Task: estimate the PET-OMat-S (machine-learned potential) result for Pd2AuAl3 (No. 123).
Answer: c44 55.20 GPa and Poisson's ratio (Voigt–Reuss–Hill average) 0.387

Q: What does optB88-vdW give for LaAgCdP2 (No. 156) (remark: doubtful)?
A: The me* is 0.15 m_0.

Task: estimate the HSE12 result for Ba2CuS3 (No. 71).
Answer: minimum optical phonon frequency ω_min at the Γ point (imaginary modes negative) 63.14 cm^-1

In the lab, unstrained CaF2 (Fm-3m) shows a volume of 13.58 Å³/atom (diffraction).
Task: estimate the DFT-LDA result for fluorite calcium difluoride (-2.25% uniaxial strain along [111]).
Answer: atomic volume 12.4 Å^3/atom

Q: What does DFT (PBEsol) give for BaGa2H2 (No. 164) (remark: doubtful)?
A: The bulk resistivity at room temperature is 35.3 micro-ohm cm.

Task: estimate the r2SCAN meta-GGA result for CsNaCaH4 (I4mm) (remark: doubtful: it relaxed to a cell whose proportions differ from the given one's by over 8%).
Answer: theoretical electronic band gap 3.03 eV

Task: estimate the vdW-DF3-opt1 result for K2MgZrS4 (No. 10).
Answer: minimum optical phonon frequency ω_min at the Γ point (imaginary modes negative) 75.19 cm^-1

Q: What does rMGGAC give for SrNbO2 (No. 12) (on the lattice of SrVO2)?
A: The theoretical electronic band gap is 0.00 eV.

Task: estimate the DFT (PBEsol) result for KNaCa2Br6 (R3).
Answer: θD^el 167.5 K

Q: What does optB88-vdW give for ZrWS4 (P2/m)?
A: The minimum optical phonon frequency ω_min at the Γ point (imaginary modes negative) is 88.10 cm^-1.

Q: What does r2SCAN-L give for Ca3SnPb2Te6 (No. 12)?
A: The theoretical electronic band gap is 0.96 eV.

Q: What does PBEsol on HSE06 bands+SOC give for TiSiC2 (P-4m2)?
A: The directionally averaged electron mobility at 300 K is 971.1 cm2/V·s, the electron mobility along the c axis at 300 K is 1652 cm2/V·s, the mean transverse electron mobility (⊥ to the loading axis, 300 K) is 1141 cm2/V·s, the isotropically averaged hole mobility (T = 300 K) is 195.2 cm2/V·s, the hole mobility in the ab plane at 300 K is 119.7 cm2/V·s and the c-axis hole mobility at 300 K is 346.3 cm2/V·s.

Q: What does rVV10 give for γ-gallium monoselenide (+3% shear strain between [11-20] and [1-100])?
A: The minimum optical phonon frequency ω_min at the Γ point (imaginary modes negative) is 54.25 cm^-1.

Task: estimate the r2SCAN meta-GGA result for Ba2SrRuO6 (I4/m) (-1% biaxial strain in the (001) plane) (remark: not the ground state).
Answer: minimum optical phonon frequency ω_min at the Γ point (imaginary modes negative) 66.03 cm^-1

Q: What does r2SCAN meta-GGA give for half-Heusler NbIrSn?
A: The me* is 0.25 m_0.

Task: estimate the HSE06 hybrid DFT result for HfSi4C5 (No. 156) (remark: doubtful: it includes the strain energy of another functional's geometry).
Answer: formation energy -0.16 eV atom⁻¹

Task: estimate the r2SCAN meta-GGA result for LaYV2O8 (No. 82) (-3% biaxial strain in the (100) plane).
Answer: theoretical direct band gap 3.219 eV

Q: What does HSE06 hybrid DFT give for KLi2As (No. 59)?
A: The formation energy is -0.68 eV atom⁻¹.

Q: What does rev-vdW-DF2 give for TeSe2 (C2)?
A: The atomic volume is 27.6 Å^3/atom.

Q: What does r2SCAN meta-GGA give for chalcopyrite zinc silicon diarsenide (at 2 GPa)?
A: The atomic volume is 20.9 Å^3/atom.

Task: estimate the PET-OMat-S (machine-learned potential) result for CdGaAsSe (No. 160).
Answer: atomic volume 26.6 Å^3/atom

Q: What does PET-OMAD-S (machine-learned potential) give for MgCdZnS3 (P63mc)?
A: The minimum optical phonon frequency ω_min at the Γ point (imaginary modes negative) is 26.56 cm^-1, the mean phonon thermal conductivity κph at a temperature of 300 K is 8.943 W/m-K, the 300 K lattice thermal conductivity (LTC) transverse to the c axis is 9.644 W/m-K, the lattice thermal conductivity in the c direction at 300 K is 7.541 W/m-K and the direction-averaged lattice contribution to the thermal conductivity at 300 K with every element isotopically pure is 9.259 W/m-K.

Q: What does HSE06 hybrid DFT give for CsZn2BO3Cl2 (R32) (-1.5% biaxial strain in the (0001) plane)?
A: The lattice parameter along the a axis is 4.924 angstrom, the c is 29.74 angstrom, the ρ is 3.138 g cm⁻³, the average distance from each atom to its closest neighbor is 1.927 angstrom, the distance from cesium to the closest atom in its first coordination shell is 3.435 angstrom and the longest Cs bond length in the first coordination shell is 3.435 angstrom.

Q: What does DFT-LDA give for Cd3Hg2SeTe4 (No. 119)?
A: The bulk modulus is 55 GPa.

Task: estimate the TM result for MgTiO3 (Cmcm).
Answer: me* 1.15 m_0

Q: What does r2SCAN meta-GGA give for Sn2GeSi5 (No. 6)?
A: The minimum optical phonon frequency ω_min at the Γ point (imaginary modes negative) is 54.09 cm^-1.

Task: estimate the rev-vdW-DF2 result for BaBi2O4 (No. 12) (at 6 GPa).
Answer: theoretical direct band gap 2.510 eV

Task: estimate the PET-MAD-S 1.6 (machine-learned potential) result for Cu2In4SbAsTe4 (No. 21).
Answer: polycrystalline shear modulus in the Voigt-Reuss-Hill approximation 19.94 GPa, Young's modulus (Voigt–Reuss–Hill average) 52.55 GPa, Poisson's ratio (Voigt–Reuss–Hill average) 0.318, polycrystalline longitudinal sound velocity 3.576 km s⁻¹, isotropic aggregate VS 1.849 km s⁻¹ and θD^el 196.8 K

Q: What does HISS give for Cd3ZnHgSe3Te2 (No. 8)?
A: The me* is 0.10 m_0.

Task: estimate the HISS result for Ca2MgVO4 (No. 65) (remark: not the ground state).
Answer: theoretical electronic band gap 4.09 eV

Q: What does PET-OMat-S (machine-learned potential) give for NiCu2 (I4/mmm) (on the lattice of NiAu2)?
A: The minimum optical phonon frequency ω_min at the Γ point (imaginary modes negative) is 75.50 cm^-1.

Q: What does HSE06 hybrid DFT give for NiAs-type NbS (P63/mmc) (started as NiAs type)?
A: The density of states within about 0.2 eV of the Fermi energy is 0.546 states/eV per atom and the average Fermi velocity is 6.617 10⁵ m/s.